DFT results

| Compound | Space group | expt. | Functional | Atomic volume [Å³ per atom] |
|---|---|---|---|---|
| monoclinic Ca2InTaO6 | P21/c | - | hybrid DFT (HSE06) | 12 |
| Ni4Ga3Ge4 | R3m | - | DFT-LDA | 14 |
| monoclinic K2V(PO4)2 | C2/m | K2V(PO4)2 (P4bm): volume = 14.28 Å³/atom (diffraction) | r²SCAN+U | 14 |
| hexagonal Sc3ZrP4 | P63/mmc | - | DFT (r2SCAN) | 19 |
| hexagonal TaC | P63/mmc | TaC (Fm-3m): volume = 11.04 Å³/atom (diffraction) | DFT (r2SCAN) | 11 |
| Ca24Mg7PtO32 | C2/m | - | PBE0 | 13 |
| monoclinic MgBeSi2P4 | Pc | - | hybrid DFT (HSE06) | 19 |
| tetragonal Sc4TeSe4 | I4/m | - | DFT (r2SCAN) | 23 |
| orthorhombic LiNiCuZnSb2 | I212121 | - | r²SCAN+rVV10 | 18 |
| MgAs2O6 | C2/c | - | hybrid DFT (HSE06) | 13 |
| tetragonal LiCuCdGeS4 | I-4 | - | HSE06+D3 | 20 |
| tetragonal Ni3Hg2Ga2 | I4/mmm | - | DFT (r2SCAN) | 14 |
| cubic LiZr3Rh2N | Fd-3m | - | DFT (r2SCAN) | 15 |
| triclinic V7SiO20 | P-1 | - | r²SCAN+U | 14 |
| monoclinic TlHf2S4 | P21/m | - | DFT (r2SCAN) | 26 |
| hexagonal Th2AlC | P63/mmc | - | DFT (r2SCAN) | 24 |
| Ni4GeO6 | P-3m1 | - | r²SCAN+U | 10 |
| monoclinic Y3Sc7O14 | Cm | - | DFT (r2SCAN) | 12 |
| LaThGe2 | Cmcm | - | DFT (r2SCAN) | 28 |
| orthorhombic Sc4GeS2 | Cmcm | - | r²SCAN+rVV10 | 19 |
| orthorhombic Zr3TeO8 | Pca21 | - | DFT (r2SCAN) | 13 |
| tetragonal Mg3WO6 | I4/mmm | - | r²SCAN+rVV10 | 10 |
| cubic Ba2PtHfO6 | Fm-3m | - | r²SCAN+rVV10 | 14 |
| tetragonal ZrAs2 | P4/nmm | ZrAs2 (Pnma): volume = 18.87 Å³/atom (diffraction) | DFT (r2SCAN) | 19 |